First-principles data

Calculations on magnetite (Fe3O4) [Fd-3m] with revPBE+D3 (remark: D3 may have made this false) yield a polycrystalline shear modulus G of 52.7 GPa, a tensile modulus (isotropic) of 143 GPa, a ν_iso of 0.360, an elastic tensor component C11 of 233 GPa, an elastic tensor component C12 of 140 GPa and an elastic tensor component C13 of 140 GPa. Experimentally, it has a shear modulus of 60.3 GPa (magnetite, inverse spinel, single crystal, Voigt-Reuss-Hill average from single-crystal constants, GHz ultrasonic interferometry), a Young's modulus of 230 GPa (cubic, 293 K, polycrystal average from single-crystal data), a Poisson's ratio of 0.26 (magnetite), a C11 of 275 GPa (magnetite, spinel, single crystal, 298 K) and a C12 of 104 GPa (magnetite, spinel, single crystal, 298 K).
Calculations on cubic nickel oxide with vdW-DF2 yield a formation energy per atom of -0.94 eV/atom. Experiment gives it a formation enthalpy of -58.4 kcal/mol (NaCl type, 298 K).
Calculations on Ba2BiInSe5 [Cmc21] with PBEsol yield an atomic volume of 29.6 Å³ per atom. In the lab, it shows a volume of 30.29 Å³/atom (293 K, diffraction).
Calculations on antifluorite potassium oxide with MS2 yield an a-axis length of 6.378 angstrom. Experimentally, K2O (Fm-3m) has a = 6.41 Å (C1).
Calculations on barium chromate(V) [R3̄m] (r2SCAN+U relaxed structure) with HSE06 (remark: on the structure from r²SCAN+U) yield an optical dielectric constant of 3.72.
Calculations on rhombohedral potassium iodate with r2SCAN+rVV10 yield an a-axis length of 6.197 angstrom and a lattice constant c of 7.762 angstrom.
Calculations on gadolinium manganite [Pnma] with r2SCAN+rVV10 yield a net magnetic moment μ of 0.60 μ_B/atom.
Calculations on AgGaTe2 [I-42d] (on the r2SCAN+rVV10 structure) with r2SCAN+rVV10 with independent particles and G0W0's gap (remark: at long wavelengths) yield a refractive index of 2.98 and an optical birefringence of 0.00544. Experiment gives AgGaTe2 (I-42d) a refractive index of 3.3 (chalcopyrite) and a size of the birefringence of 0.017 (at 15000 nm).